(010)-oriented orthorhombic PdSi surface, film thickness 5.2 Å
functional: PBE
electronic DOS in a window of about ±0.2 eV centered on the Fermi energy: 0.389 states/eV per atom

orthorhombic Sn2PbO3 (Pmmn, No. 59)
functional: HSE06@PBE
computed bandgap: 1.06 eV

trigonal Se (P3221), Sb substituting for Se, 5.56% Sb
functional: PBE+D3(BJ)
a: 4.065 Å
unit cell dimension c: 5.152 Å
⟨d⟩ from the doped site to its 2 NNs: 2.665 Å
relative variation of the volume per atom: 0.336 %

Hg2ZnTe3 (C2), Cd substituting for Hg, 1 in 8
functional: r2SCAN
a: 7.443 Å
b lattice parameter: 4.776 Å
unit cell dimension c: 10.30 Å
⟨d⟩ from the doped site to its 2 NNs: 2.783 Å
relative variation of the volume per atom: -1.517 %

PtSnSe2S2, isolated sheet
functional: PBEsol
E_vac − E_VBM: 5.94 eV

(100)-oriented monoclinic RhRu surface (C2, No. 5), film thickness 5.7 Å
functional: PBEsol
surface energy: 3.15 J/m²

GaAl5Se6, isolated sheet
functional: r2SCAN
remark: doubtful
CBM depth below vacuum: 3.59 eV

tetragonal Hf2GeSiO8 (I-4, No. 82), neutral vacant O site (next to 1 Ge), supercell size: 24 atoms
functional: PBEsol
maximum change in position of a host atom: 0.347 Å

C54-TiSi2, neutral Si-on-Ti antisite defect, Si-rich limit, 36-atom supercell
functional: PBE
ΔE_f: 2.58 eV

PbBr2 (Cmce), sheet, 4 layers
functional: rev-vdW-DF2
average nearest-neighbor distance: 3.052 Å
separation of the outermost nuclei along the surface normal: 22.95 Å
mean layer spacing: 6.513 Å

hexagonal BiGaCu2 (P-6m2, No. 187), substitutional Sb on the Bi site, 1-in-8 replacement
functional: PBEsol
remark: doubtful
electronic DOS in a window of about ±0.4 eV centered on the Fermi energy: 0.304 states/eV per atom

GeSb2Te4, neutral vacant Sb site (site 2 of 2) in a sheet, supercell size: 28 atoms
functional: r2SCAN
remark: doubtful: the moment doesn't fit the electron count, so bands are partly filled on this k-mesh
net magnetic moment of the simulation cell (spin only): 0.778 μB
largest atomic spin magnetic moment: 0.119 μB

clinopyroxene MgGeO3 (C2/c)
functional: HSE06@PBE
computed smallest direct gap: 4.456 eV
measured: MgGeO3 (Pbca): optical gap 5.68 eV (polycrystal, 295 K, diffuse reflectance)

triclinic MgCaGe4O10 (P1, No. 1)
functional: mBJ
m_e*: 0.44 mₑ

tetragonal Al3Ag (P4/mmm, No. 123), neutral interstitial Al, Ag-rich chemical potentials, 32 atoms per supercell, biaxial ε_∥ = -1% in (001)
functional: TPSS
remark: doubtful: it includes the strain energy of another functional's geometry
ΔE_f: 2.67 eV

(100)-oriented orthorhombic ordered Sn0.5Si0.5O2 surface (Pmn21, No. 31), film thickness 5.9 Å
functional: r2SCAN
surface energy: 0.89 J/m²

chalcopyrite ZnSnAs2 (I-42d), (110) surface, 8.3 Å film
functional: r2SCAN
average nearest-neighbor distance: 2.485 Å
film thickness measured between the outermost atomic centers: 6.766 Å
minimum atomic pair distance r_min: 2.417 Å

rhombohedral Zn3S2Se (R3, No. 146), substitutional Ga on the Zn site (site 2 of 4), 1-in-12 replacement
functional: PBEsol+D3
remark: doubtful
net magnetic moment of the simulation cell (spin only): 0.331 μB
largest atomic spin magnetic moment: 0.096 μB

(0001)-oriented hexagonal GaRu3 surface (P63/mmc, No. 194), film thickness 4.3 Å
functional: LDA (VWN)
computed bandgap: 0.00 eV

rhombohedral MoS2, isolated sheet, layer count 2
functional: LDA
remark: doubtful
E_vac − E_VBM: 5.62 eV
measured: MoS2 (2H monolayer, P63/mmc): ionisation energy 6.02 eV (monolayer, UPS)

CdZnTe2 (P3m1)
functional: PW91
remark: doubtful: it includes the strain energy of another functional's geometry
ΔE_f: -0.44 eV/atom

(001)-oriented α-PbO2-type GeO2 surface, film thickness 7.2 Å
functional: RPBE
E_vac − E_VBM: 7.29 eV

(100)-oriented orthorhombic Ga2NP surface (Pmn21, No. 31), film thickness 7.0 Å
functional: PBE+D4
remark: doubtful: it includes the strain energy of another functional's geometry
surface energy: 0.84 J/m²

(110)-oriented orthorhombic Ni2CoMnB2 surface (Fmm2, No. 42), film thickness 7.2 Å
functional: PBEsol
surface energy: 2.77 J/m²